First-principles data

Q: What does PBE give for MoTaZrSi6 (space group P2)?
A: The formation energy is -0.49 eV atom⁻¹.

Q: What does MACE-MPA-0 (machine-learned potential) give for theta-TaN (space group P-6m2) (+2.4% biaxial strain in the (0001) plane)?
A: The softest optical mode frequency at q = 0 (negative if unstable) is 396.8 cm⁻¹.

Q: What does r2SCAN give for rock-salt aluminum nitride (-1% isotropic strain within the (111) plane)?
A: The average volume per atom is 8.1 Å³ per atom.
Experiment gives unstrained AlN (P63mc) a volume of 10.43 Å³/atom (diffraction).

Q: What does optB88-vdW give for PbCo3MnSi3 (space group R3)?
A: The magnetization M is 0.26 μB per atom.

Task: estimate the GFN1-xTB (tight binding) result for AlGa2PAs2 (space group Pm) (remark: without LO-TO splitting).
Answer: ω_max(Γ) 365 cm⁻¹

Task: estimate the PBE result for fcc Ir (space group Fm-3m) (at 5 GPa).
Answer: mean density of states in a window of roughly ±0.2 eV centred on EF 0.949 states/eV per atom and ⟨vF⟩ 7.691 10⁵ m/s

Q: What does MACE-MPA-0 (machine-learned potential) give for ordered PbSe0.875Te0.125 (space group C2/m) (+2% isotropic strain within the (100) plane)?
A: The elastic strain energy is 4.451 meV atom⁻¹ and the mean in-plane stress σ∥ (positive = tensile) is 1.145 GPa.

Task: estimate the PET-OMat-S (machine-learned potential) result for SnAl2PbO6 (space group I-42m) (pressurized to 10 GPa).
Answer: average volume per atom 10.3 Å³ per atom

Q: What does HSE03 give for a 2D form of lead(II) oxide (PbO) (uniaxially strained in-plane by +1.2%, normal to a shortest lattice vector)?
A: The E_vac − E_VBM is 5.30 eV.

Q: What does PBE give for InPbRbP2 (space group P-4m2)?
A: The average volume per atom is 37.8 Å³ per atom.

Task: estimate the PBEsol result for MnCo4Fe5 (space group P4/mmm).
Answer: mean density of states in a window of roughly ±0.2 eV centred on EF 0.808 states/eV per atom, DOS spin polarization near EF -5.55 % and max. atomic spin moment ms 2.818 μ_B

Task: estimate the PBEsol result for ScLuSi2O7 (space group C2).
Answer: average volume per atom 11.9 Å³ per atom

Q: What does PBE give for AlGaNAs (space group Pmm2)?
A: The mean density of states in a window of roughly ±0.2 eV centred on EF is 0.150 states/eV per atom, the ⟨vF⟩ is 4.506 10⁵ m/s, the Voigt–Reuss–Hill shear modulus is 49.92 GPa, the VRH-averaged elastic modulus E is 128.2 GPa, the Hill-averaged Poisson ratio is 0.284 and the Vickers hardness HV from an empirical formula is 7.538 GPa.

Task: estimate the PBE result for Ge3Si3N8 (space group Pm) (-0.8% biaxial strain in the (001) plane).
Answer: elastic strain energy 1.899 meV atom⁻¹ and mean in-plane stress σ∥ (positive = tensile) -3.144 GPa

Task: estimate the PBEsol result for PdPt2Fe6Mn (space group P4mm).
Answer: magnetization M 1.66 μB per atom

Task: estimate the PBE0@PBE result for ordered Hf0.5Zr0.5S2 (space group P2/m).
Answer: calculated direct gap Eg,dir 2.507 eV